{"compound": "Sn2Co3Ge", "space_group": "P6/mmm, hexagonal", "method": "DFT-r2SCAN", "volumetric mass density [g/cm3]": 8.29, "energy relative to the most stable decomposition products [meV/atom]": 121, "cohesion energy [eV atom⁻¹]": 4.01, "density of states at the Fermi level [per eV per atom]": 0.46}
{"compound": "AuLuTe2", "space_group": "P3m1, trigonal", "method": "r2SCAN+rVV10", "formation energy per atom [eV atom⁻¹]": -0.92}
{"compound": "CsKH2", "space_group": "R-3m", "method": "an optimally tuned hybrid (PBE-based, with a spin-orbit correction)", "theoretical lowest direct band gap minus fundamental band gap from the optimally tuned hybrid [eV]": 0.08}
{"compound": "VZrH4", "space_group": "P4/mmm, tetragonal", "method": "DFT-r2SCAN", "volumetric mass density [g/cm3]": 5.12, "cohesion energy [eV atom⁻¹]": 3.72, "density of states at the Fermi level [per eV per atom]": 0.199}
{"compound": "Ba2BC3N3", "space_group": "R3m, rhombohedral", "method": "DFT-PBEsol", "formation energy per atom [eV atom⁻¹]": -0.34}
{"compound": "Ni2TeO6", "space_group": "P-31m, trigonal", "method": "r2SCAN+rVV10", "remark": "the magnetic order is undecided", "maximum local magnetic moment [Bohr magnetons]": 0.89, "saturation magnetic polarisation Js [T]": 0.00, "Fermi-level spin polarization magnitude [%]": 0.0, "energy advantage of parallel spin alignment over the best alternative arrangement [meV per magnetic atom]": 0.0}
{"compound": "honeycomb-ordered Ni2Na3SbO6", "method": "DFT-r2SCAN", "theoretical energy gap [eV]": 2.61}
{"compound": "PdCl3", "space_group": "P3112", "method": "r2SCAN+rVV10", "formation energy per atom [eV atom⁻¹]": -0.66}
{"compound": "Si3N2H6Br6", "space_group": "P1, triclinic", "method": "r2SCAN+D4", "net magnetic moment μ [Bohr magnetons per atom]": 0.00}
{"compound": "Cr2AlCoO6", "space_group": "R3, rhombohedral", "method": "DFT-PBE", "net magnetic moment μ [Bohr magnetons per atom]": 0.00}
{"compound": "IrNbSi", "space_group": "Pnma, orthorhombic", "method": "DFT-PBE", "volumetric mass density [g/cm3]": 11.55, "cohesion energy [eV atom⁻¹]": 7.16, "density of states at the Fermi level [per eV per atom]": 0.23}
{"compound": "vanadium(III) oxyfluoride", "space_group": "Fddd, orthorhombic", "method": "DFT-PBE", "cell volume per atom [Å3/atom]": 10.4}
{"compound": "Ca3C3Cl2", "space_group": "C2/m, monoclinic", "method": "DFT-HSE06", "theoretical energy gap [eV]": 2.06}
{"compound": "AgTe3", "space_group": "Im-3m, cubic", "method": "DFT-r2SCAN", "volumetric mass density [g/cm3]": 7.13, "energy relative to the most stable decomposition products [meV/atom]": 28, "cohesion energy [eV atom⁻¹]": 2.43, "density of states at the Fermi level [per eV per atom]": 0.63}
{"compound": "Fe4PbO2F10", "space_group": "Amm2, orthorhombic", "method": "r2SCAN+U", "cell volume per atom [Å3/atom]": 14.0}
{"compound": "Ta3SI7", "space_group": "P3m1, trigonal", "method": "r2SCAN+D3", "net magnetic moment μ [Bohr magnetons per atom]": 0.00}
{"compound": "Bi2Pd2Eu", "space_group": "P4/nmm, tetragonal", "method": "r2SCAN+rVV10", "net magnetic moment μ [Bohr magnetons per atom]": 0.00}
{"compound": "uranium dodecaboride", "space_group": "Fm-3m, cubic", "method": "DFT-r2SCAN", "cell volume per atom [Å3/atom]": 7.9, "lab value": "volume 8.01 Å³/atom (diffraction)"}
{"compound": "PdZrSi", "space_group": "Pnma, orthorhombic", "method": "DFT-r2SCAN", "volumetric mass density [g/cm3]": 7.61, "energy relative to the most stable decomposition products [meV/atom]": -110, "cohesion energy [eV atom⁻¹]": 5.86, "density of states at the Fermi level [per eV per atom]": 0.07}
{"compound": "Ti2Na2TeO8", "space_group": "C2/m, monoclinic", "method": "DFT-r2SCAN", "volumetric mass density [g/cm3]": 3.94, "energy relative to the most stable decomposition products [meV/atom]": 20, "cohesion energy [eV atom⁻¹]": 5.19}
{"compound": "Cd2GeO4", "space_group": "Fd-3m", "method": "r2SCAN+U", "net magnetic moment μ [Bohr magnetons per atom]": 0.00}
{"compound": "Fe6Ge2B", "space_group": "P-62m, hexagonal", "method": "DFT-r2SCAN", "formation energy per atom [eV atom⁻¹]": -0.10}
{"compound": "cobalt(II) oxide", "space_group": "P4/nmm, tetragonal", "method": "r2SCAN+U+rVV10", "net magnetic moment μ [Bohr magnetons per atom]": 0.00}
{"compound": "AgMgF3", "space_group": "R-3c", "method": "DFT-HSE06", "theoretical energy gap [eV]": 4.26}
{"compound": "FeMn2AgSe4", "space_group": "P-42m, tetragonal", "method": "DFT-r2SCAN", "theoretical energy gap [eV]": 0.97}
{"compound": "Rb2RhCl6", "space_group": "Fm-3m", "method": "r2SCAN+rVV10", "cell volume per atom [Å3/atom]": 25.7}
{"compound": "Li2ReO3", "space_group": "R-3c", "method": "r2SCAN+rVV10", "maximum local magnetic moment [Bohr magnetons]": 1.26, "saturation magnetic polarisation Js [T]": 0.00, "energy advantage of parallel spin alignment over the best alternative arrangement [meV per magnetic atom]": -309}
{"compound": "In2LiSbO6", "space_group": "Pc, monoclinic", "method": "DFT-r2SCAN", "volumetric mass density [g/cm3]": 6.26, "energy relative to the most stable decomposition products [meV/atom]": 33, "cohesion energy [eV atom⁻¹]": 4.43}
{"compound": "VP2O7", "space_group": "P21/m, monoclinic", "method": "DFT-PBE", "cell volume per atom [Å3/atom]": 10.6, "lab value": "VP2O7 (P21): volume 12.38 Å³/atom (diffraction)"}
{"compound": "potassium tetratungstate", "space_group": "P-1, triclinic", "method": "r2SCAN+rVV10", "volumetric mass density [g/cm3]": 6.15, "energy relative to the most stable decomposition products [meV/atom]": 1, "cohesion energy [eV atom⁻¹]": 6.20}
{"compound": "SrLaCoO4", "space_group": "C2/m", "method": "r2SCAN+U", "volumetric mass density [g/cm3]": 6.36, "energy relative to the most stable decomposition products [meV/atom]": -18}
{"compound": "SnFeBa2O6", "space_group": "I4mm, tetragonal", "method": "DFT-r2SCAN", "theoretical smallest direct gap [eV]": 0.79}